DFT results

MoSeTe, two-dimensional (2D) nanosheet / GGA-PBEsol (remark: doubtful) / conduction band minimum below the vacuum level: 4.1 eV
TaNbO4 (Cmmm, No. 65), 9 GPa / SevenNet-0 (machine-learned potential) / average volume per atom: 12 Å³ per atom
ZrSi3O8 (P2/m, No. 10) / r²SCAN0 / calculated bandgap: 4.1 eV
CdCo2O3 (Cm, No. 8) / GGA-PBE / net spin moment: 1.0 μ_B/atom
Fe2OF3 (Pmn2_1, No. 31) / GGA-PBEsol (remark: not the ground state; doubtful) / net spin moment: 1.5 μ_B/atom
La2CoCuSb4 (P-4m2, No. 115), -0.75% equibiaxial strain in (001) / GGA-PBEsol / unit-cell parameter a: 4.352 Å / lattice constant c: 9.978 Å / D_calc: 7.797 g/cm³ / mean nearest-neighbour distance: 2.865 Å / shortest La–neighbor distance in the first coordination shell: 3.253 Å / longest La bond length in the first coordination shell: 3.777 Å
SiGe (Ama2, No. 40) / Tersoff (force field) / average volume per atom: 21 Å³ per atom
GaCl2 (Pnna, No. 52), +3% (001) biaxial strain, out-of-plane dimension fixed / GGA-PBEsol / mean nearest-neighbour distance: 2.324 Å / shortest Cl–neighbor distance in the first coordination shell: 2.188 Å / longest Cl bond length in the first coordination shell: 2.197 Å
HfN (P6_3/mmc, No. 194) / GGA-PBE (remark: without LO-TO splitting) / highest-frequency Γ mode without LO–TO splitting: 642 cm⁻¹
Li13Ge5 (P-3m1, No. 164) / PET-OMAD-S (machine-learned potential) (remark: without LO-TO splitting) / highest-frequency Γ mode without LO–TO splitting: 415 cm⁻¹
VN (P6_3mc, No. 186), +0.5% equibiaxial strain in (0001) / optB88-vdW / calculated bandgap: 0.0 eV; vs observed: unstrained VN (NaCl type, Fm-3m): band gap 0 eV (a metal, no gap)
HfVO4 (R-3m) / GGA-PBEsol / average volume per atom: 10 Å³ per atom
HgZn2Sn3P6 (P-4m2, No. 115), +3% equibiaxial strain in (001) / PET-OMat-S (machine-learned potential) / ΔE vs. the undeformed cell: 11.64 meV per atom / ⟨σ∥⟩ (tension positive): 2.509 GPa
In6Se5S, two-dimensional (2D) nanosheet, -2% uniaxial strain along the shortest lattice vector / GGA-PBEsol / calculated bandgap: 1.8 eV
zinc-blende AlP (F-43m), -0.8% biaxial strain in the (110) plane / PBE0 / calculated minimum direct band gap: 4.803 eV; vs observed: unstrained AlP (F-43m): smallest direct gap 3.55 eV (300 K)
TiMo (Cmmm, No. 65) / SCAN / electronic density of states near the Fermi level (within about 0.2 eV): 1.147 states/eV per atom / average band velocity magnitude at EF: 4.493 10⁵ m/s
CdHgCl2Br2 (P2_1/m, No. 11), uniaxial strain ∥ [010]: +1.6% / vdW-DF2 / CBM effective mass: 0.34 m0
MgSiN2 (P-6m2, No. 187) / PBE+D3(BJ) / average volume per atom: 10 Å³ per atom
Ga3AlAs4 (Amm2, No. 38) / GGA-PBEsol / energy relative to the Pmm2 ordering: 0.010 meV per atom
MgCdF4 (Cmmm, No. 65) / GGA-PBEsol (remark: without LO-TO splitting) / highest-frequency Γ mode without LO–TO splitting: 483 cm⁻¹
Ti2CrN3 (Immm), +1.6% biaxial strain in the (001) plane / GGA-PBEsol / average volume per atom: 9 Å³ per atom
CrFeAl2Ge2 (P-4m2, No. 115) / TPSS / electronic density of states near the Fermi level (within about 0.2 eV): 0.383 states/eV per atom / spin polarization near the Fermi level: -28.50 % / highest spin magnetic moment among all atomic sites: 1.812 Bohr magnetons
RuMnCl6, two-dimensional (2D) nanosheet / RPBE (remark: doubtful) / ionization energy: 6.0 eV
α-quartz GeO2 (P3_121, No. 152) / HSE06@PBE / calculated bandgap: 5.3 eV; vs observed: band gap 6.6 eV (hexagonal, quartz type)
LiAg2 (P2/m), +1.5% uniaxial strain along [010] / LDA / electronic density of states near the Fermi level (within about 0.2 eV): 0.256 states/eV per atom / ΔE vs. the undeformed cell: 0.590 meV per atom / uniaxial stress (tension positive): 0.848 GPa
cubic LaAlO3 (Pm-3m), +1.5% biaxial strain in the (111) plane / HSE / calculated minimum direct band gap: 4.874 eV; vs observed: unstrained LaAlO3 (R-3c): band gap 5.6 eV (single crystal, optical measurement)
WSiC2 (Pm), +0.5% uniaxial strain along [010] / r²SCAN / calculated bandgap: 0.0 eV
ZnIn2Te4 (I-4) / PBE+D3(BJ) / direction-averaged hole mass mh (harmonic mean): 0.185 m0
SrSnZr2O6 (Pmm2, No. 25) / MACE-MPA-0 (machine-learned potential) (remark: without LO-TO splitting) / highest-frequency Γ mode without LO–TO splitting: 701 cm⁻¹
Sc2SnO5 (Pnma) / SevenNet-l3i5 (machine-learned potential) / average volume per atom: 15 Å³ per atom
Sr2NbHfO6 (P4/mmm, No. 123), 8 GPa / GGA-PBEsol / electronic density of states near the Fermi level (within about 0.2 eV): 0.212 states/eV per atom
NbSi4C5 (R3m, No. 160) / GFN1-xTB (tight binding) / average volume per atom: 12 Å³ per atom